DFT results

According to r²SCAN, HfZrSiO6 (I4mm) has a volume of 9.9 Å^3/atom.

At the HSE level, AgCuAl2Se4 (Pmm2) shows a volume of 23.3 Å^3/atom.

According to HSE, MgCdSe2 (Amm2) has a volume of 29.2 Å^3/atom.

At the r²SCANh level, Mg2AlNbO6 (Fm-3m) shows a volume of 10.7 Å^3/atom.

At the GGA-PBEsol level, Ga2In2Te5Se (P1) shows a volume of 31.6 Å^3/atom.

According to HSE, Cu2CdSiTe4 (Ama2) has a volume of 28.4 Å^3/atom.

At the r²SCAN level, CrRh2Ni9 (P4/mmm) (remark: doubtful) shows a volume of 11.4 Å^3/atom.

According to optB88-vdW, ordered W0.25Mo0.75 (Fm-3m) (at 5 GPa) has a volume of 15.7 Å^3/atom.

According to PET-OMat-S (machine-learned potential), Ba3CoNb2O9 (P-3m1) has a volume of 14.2 Å^3/atom.

According to rev-vdW-DF2, VPtS4 (P2/m) has a volume of 18.1 Å^3/atom.

According to r²SCAN, CsAgC2 (P42/mmc) has a volume of 30.2 Å^3/atom.

According to TM, Pt2ZnGe2 (P-3m1) (remark: doubtful: the cell isn't fully relaxed) has a volume of 16.5 Å^3/atom.

At the r²SCAN level, WPd4Ag (Pmmm) shows a volume of 15.3 Å^3/atom.

At the GGA-PBEsol level, MoPdGe2Si2 (R-3m) shows a volume of 16.6 Å^3/atom.

At the MACE-MPA-0 (machine-learned potential) level, Mg3Hg4STe6 (R3m) shows a volume of 34.5 Å^3/atom.

At the GGA-PBEsol level, Li4Ag3 (I4/mmm) shows a volume of 15.3 Å^3/atom.

At the r²SCANh level, AuGaGeSe4 (I-4) shows a volume of 24.8 Å^3/atom.

According to GGA-PBEsol, Pt6GeSi2 (Fmmm) has a volume of 15.7 Å^3/atom.

According to MACE-MPA-0 (machine-learned potential), Hf4InC2As (P-6m2) has a volume of 16.8 Å^3/atom.

At the PET-OMat-S+D3(BJ) (machine-learned potential) level, C4H8Cl2N8Zn (P21/c) (at 3 GPa) shows a volume of 10.1 Å^3/atom. Measurements on C4H8Cl2N8Zn (P21/c) at ambient pressure find a volume of 12.12 Å³/atom (293 K, diffraction).

According to LDA, TiAuAg (I4mm) has a volume of 16.0 Å^3/atom.

According to SCAN+rVV10, BaTiAs2 (Cmcm) has a volume of 26.1 Å^3/atom.

According to r²SCAN+D3(BJ), W2S3Se (Cm) (+2.4% biaxial strain in the (100) plane) has a volume of 19.3 Å^3/atom.

According to GGA-PBEsol, MoCo3Si2 (P4/mmm) has a volume of 11.1 Å^3/atom.